{"compound": "Zn2Au2MgBa", "space_group": "P-3m1, No. 164", "method": "DFT (PBEsol)", "volume [Å³/atom]": 21.9}
{"compound": "TiZrHfCo6Si6", "space_group": "Fmm2, No. 42", "method": "DFT (PBEsol)", "volume [Å³/atom]": 12.9}
{"compound": "Mg5Zr4", "space_group": "I4/mmm", "method": "DFT (PBEsol)", "volume [Å³/atom]": 22.2}
{"compound": "AgScP2Se6", "space_group": "P-31c, No. 163", "method": "HSE06+D3", "volume [Å³/atom]": 24.9}
{"compound": "GaY6Sb2", "space_group": "P-62m, No. 189", "method": "PET-OMat-S (machine-learned potential)", "volume [Å³/atom]": 27.9}
{"compound": "Cd2Cu4Si2Te7Se", "space_group": "P1, No. 1", "method": "PET-MAD-S 1.6 (machine-learned potential)", "volume [Å³/atom]": 27.6}
{"compound": "Zn2CuP2O8", "space_group": "P-1, No. 2", "method": "DFT (r2SCAN)", "volume [Å³/atom]": 11.1}
{"compound": "Sn2In2AuSb", "space_group": "R-3m, No. 166", "method": "PET-OMAD-S (machine-learned potential)", "volume [Å³/atom]": 25.0}
{"compound": "Bi4Se3Te3", "space_group": "Cm, No. 8", "method": "rev-vdW-DF2", "volume [Å³/atom]": 31.8}
{"compound": "GaAlIn10P12", "space_group": "Cm, No. 8", "method": "PET-OMat-S (machine-learned potential)", "volume [Å³/atom]": 25.4}
{"compound": "MgMoN2", "space_group": "P63/mmc", "method": "SevenNet-0 (machine-learned potential)", "volume [Å³/atom]": 9.9, "measured": "volume 9.68 Å³/atom (298 K, diffraction)"}
{"compound": "TiHf2Ge2", "space_group": "C2/m, No. 12", "method": "DFT (r2SCAN)", "volume [Å³/atom]": 18.2}
{"compound": "Sn3GeC4", "space_group": "Cm, No. 8", "method": "DFT (r2SCAN)", "volume [Å³/atom]": 21.1}
{"compound": "OsThSi3", "space_group": "I4mm, No. 107", "method": "DFT (r2SCAN)", "volume [Å³/atom]": 17.9}
{"compound": "Zn3Se2Te", "space_group": "I-4m2, No. 119", "method": "MACE-MPA-0 (machine-learned potential)", "volume [Å³/atom]": 25.7}
{"compound": "monoclinic ZrO2", "method": "rigid-ion Morse (force field)", "volume [Å³/atom]": 11.8, "measured": "volume 11.88 Å³/atom (diffraction)"}